First-principles data

Q: What does rev-vdW-DF2 give for TlLiIrCl₆ (space group P312)?
A: The density of states within about 0.2 eV of the Fermi level is 0.647 states/eV per atom.

Task: estimate the SG4 result for TaCu (space group Pm-3m).
Answer: density of states within about 0.2 eV of the Fermi level 0.461 states/eV per atom

Task: estimate the AM05 result for Pt₂CuAl (space group P2/m) (+1% uniaxial strain along [001]).
Answer: density of states within about 0.2 eV of the Fermi level 0.488 states/eV per atom and mean Fermi velocity 5.096 10⁵ m/s

Q: What does DFT-LDA give for Ta3Zr2CN4 (space group P3m1)?
A: The density of states within about 0.2 eV of the Fermi level is 0.496 states/eV per atom.

Task: estimate the r2SCAN meta-GGA result for Ir₈FeCo (space group Cmmm).
Answer: density of states within about 0.2 eV of the Fermi level 0.906 states/eV per atom, spin polarisation near the Fermi level -0.03 % and largest spin moment on one atom 3.153 μB

Q: What does DFT-LDA give for Bi₂O₂Te (space group I4/mmm) (+2.4% biaxial strain in the (100) plane, other dimensions held)?
A: The density of states within about 0.2 eV of the Fermi level is 0.078 states/eV per atom.

Q: What does r2SCAN meta-GGA give for Cu₅Ni (space group P4/mmm)?
A: The density of states within about 0.2 eV of the Fermi level is 0.429 states/eV per atom.

Task: estimate the r2SCAN+rVV10 result for Co₄Zn₃Sn (space group I4/mmm) (on the lattice of Rh4Zn3Sn).
Answer: density of states within about 0.2 eV of the Fermi level 0.605 states/eV per atom

Task: estimate the r2SCAN meta-GGA result for MoNb₂C (space group Cmcm).
Answer: density of states within about 0.2 eV of the Fermi level 0.573 states/eV per atom

Task: estimate the r2SCAN+D3(BJ)+SOC result for ordered CaSi₀.₂₅Ge₀.₇₅ (space group Cm).
Answer: density of states within about 0.2 eV of the Fermi level 0.378 states/eV per atom

Q: What does optB86b-vdW give for RhCu₂Al₄ (space group Cmmm) (-1% biaxial strain in the (001) plane)?
A: The density of states within about 0.2 eV of the Fermi level is 0.246 states/eV per atom.

Task: estimate the optPBE-vdW result for Sr₄Ga₃Si (space group Pmm2).
Answer: density of states within about 0.2 eV of the Fermi level 0.773 states/eV per atom

Q: What does DFT (PBEsol) give for Ag₃BiO₄ (space group P-43m)?
A: The density of states within about 0.2 eV of the Fermi level is 0.728 states/eV per atom.

Q: What does rev-vdW-DF2 give for Ti₂WP₂ (space group P4/mbm) (on the lattice of Ti2WB2)?
A: The density of states within about 0.2 eV of the Fermi level is 0.526 states/eV per atom.

Q: What does vdW-DF2 give for RbGeO (space group I4/mmm)?
A: The density of states within about 0.2 eV of the Fermi level is 0.193 states/eV per atom.

Task: estimate the LAK result for HfTi₂NiSi₄ (space group Pm).
Answer: density of states within about 0.2 eV of the Fermi level 0.488 states/eV per atom

Task: estimate the DFT (PBEsol) result for Cu₂HgSnSeS₂Te (space group Cm).
Answer: density of states within about 0.2 eV of the Fermi level 0.082 states/eV per atom, shear modulus (Hill average) 21.26 GPa, Young's modulus (Hill average) 57.41 GPa, Poisson's ratio (Hill average) 0.350, longitudinal speed of sound in a polycrystal 3.829 km/s and transverse speed of sound in a polycrystal 1.838 km/s

Task: estimate the HISS result for Heusler FeCo₂In.
Answer: density of states within about 0.2 eV of the Fermi level 0.348 states/eV per atom, spin polarisation near the Fermi level -41.16 % and largest spin moment on one atom 3.443 μB

Q: What does SOGGA give for VPt₃ (space group Pmmn) (on the lattice of NbPt3)?
A: The density of states within about 0.2 eV of the Fermi level is 0.957 states/eV per atom.

Task: estimate the r2SCAN meta-GGA result for PdAg2Te (space group Cmcm).
Answer: density of states within about 0.2 eV of the Fermi level 0.111 states/eV per atom

Task: estimate the r2SCAN meta-GGA result for CdPdPtGe₂ (space group I-4m2).
Answer: density of states within about 0.2 eV of the Fermi level 0.342 states/eV per atom

Task: estimate the rev-vdW-DF2 result for FeCoSi (space group P6₃/mmc).
Answer: density of states within about 0.2 eV of the Fermi level 1.059 states/eV per atom, spin polarisation near the Fermi level -46.33 % and largest spin moment on one atom 1.912 μB

Q: What does DFT (PBEsol) give for Ir₃Pd₅ (space group P4/mmm)?
A: The density of states within about 0.2 eV of the Fermi level is 1.586 states/eV per atom.

Task: estimate the BLYP result for Ni₃Cu₅ (space group P4mm).
Answer: density of states within about 0.2 eV of the Fermi level 0.892 states/eV per atom

Q: What does DFT (PBEsol) give for PaRu2In (space group Fm-3m) (+0.8% biaxial strain in the (001) plane) (remark: doubtful: the average over energy may be far from the value at the Fermi level itself, and can even change the other way)?
A: The density of states within about 0.2 eV of the Fermi level is 0.983 states/eV per atom and the mean Fermi velocity is 1.419 10⁵ m/s.

Task: estimate the vdW-DF-cx result for BaVSSe₂ (space group Amm2) (spins ferromagnetic) (remark: doubtful: the average over energy may be far from the value at the Fermi level itself, and can even change the other way).
Answer: density of states within about 0.2 eV of the Fermi level 0.778 states/eV per atom

Q: What does MS-PBEl give for antiperovskite Co₄N (-2% uniaxial strain along [001])?
A: The density of states within about 0.2 eV of the Fermi level is 0.758 states/eV per atom, the spin polarisation near the Fermi level is -69.05 % and the largest spin moment on one atom is 2.041 μB.
Experiment gives Co4N (Pm-3m) an ordered moment of 1.43 μB (film, for Co, 300 K, XMCD).

Task: estimate the mBEEF result for ZrRh₆Al (space group P4/mmm) (-1% biaxial strain in the (001) plane).
Answer: density of states within about 0.2 eV of the Fermi level 0.718 states/eV per atom

Task: estimate the TM result for Cd₃PbS₃Se (space group P4/mmm).
Answer: density of states within about 0.2 eV of the Fermi level 0.130 states/eV per atom

Q: What does r2SCAN meta-GGA give for Zr₃TiC₂Ga₂ (space group P3m1)?
A: The density of states within about 0.2 eV of the Fermi level is 0.325 states/eV per atom, the shear modulus (Hill average) is 97.41 GPa, the Young's modulus (Hill average) is 236.1 GPa, the elastic constant C11 is 284.3 GPa, the elastic constant C12 is 70.68 GPa and the elastic constant C13 is 71.23 GPa.

Task: estimate the r2SCAN meta-GGA result for ScTi₂AsO₆ (space group R3).
Answer: density of states within about 0.2 eV of the Fermi level 0.387 states/eV per atom, spin polarisation near the Fermi level 99.85 % and largest spin moment on one atom 1.121 μB

Q: What does TM give for MgMnZn (space group P4/nmm)?
A: The density of states within about 0.2 eV of the Fermi level is 0.601 states/eV per atom.